Calculations on Bi$_2$Sn$_3$ (Pn-3m) (under uniaxial strain of +4.5% in the [111] direction) with DFT (PBE) yield a volume of 39.2 Å³/atom. Calculations on NiMo$_2$TiGe$_8$ (Pm) ((010) biaxial strain, ε = -2%) with DFT (PBE) yield a volume of 15.9 Å³/atom. Calculations on KLuTe$_2$ (I4/mcm) with SevenNet-0 (machine-learned potential) yield a volume of 37.5 Å³/atom. As measured, unstrained MoTe2 (P63/mmc) has a volume of 24.96 Å³/atom (diffraction). With optB88-vdW, we obtain for alpha-molybdenum ditelluride ((0001) biaxial strain, ε = +1.5%) a volume of 27.1 Å³/atom. Calculations on Ge$_4$SOSeTe (Pm) with rVV10 yield a volume of 24.0 Å³/atom. Calculations on Zn$_3$CdS$_2$Te$_2$ (P-4m2) ((001) biaxial strain, ε = +0.8%) with CHGNet 0.3.0 (machine-learned potential) (remark: doubtful: it relaxed to a cell whose proportions differ from the given one's by over 8%) yield a volume of 26.4 Å³/atom. With DFT (PBE), we obtain for MnAg2Sn (Fm-3m) a volume of 18.8 Å³/atom. Calculations on GaAlO3 (R-3) with MACE-MPA-0 (machine-learned potential) yield a volume of 9.3 Å³/atom. Calculations on AlGa$_2$InAs$_4$ (Pm) with PET-OMAD-S (machine-learned potential) yield a volume of 24.1 Å³/atom. Experimentally, Pt (Fm-3m) has a volume of 15.08 Å³/atom (diffraction). Calculations on face-centered cubic platinum with revTPSS yield a volume of 15.0 Å³/atom. With DFT (r2SCAN), we obtain for NbTaNa$_2$O$_6$ (R3) a volume of 12.8 Å³/atom. Calculations on AlAg$_3$Co$_2$ (P2/m) with DFT-LDA yield a volume of 13.6 Å³/atom. With MACE-MPA-0 (machine-learned potential), we obtain for Ru$_3$LaAs$_2$ (P6/mmm) ((0001) biaxial strain, ε = +0.8%) a volume of 18.0 Å³/atom. With DFT-LDA, we obtain for Cd2SSe (P3m1) (+1.5% uniaxial strain along [0001]) a volume of 25.8 Å³/atom. Experimentally, unstrained Ag2TeO3 (P21/c) has a volume of 15.13 Å³/atom (diffraction). With DFT (PBEsol), we obtain for silver tellurite (C2/m) (under uniaxial strain of -3% in the [100] direction) a volume of 18.2 Å³/atom. Calculations on NiCo3Si4 (R3) with GFN1-xTB (tight binding) yield a volume of 11.7 Å³/atom.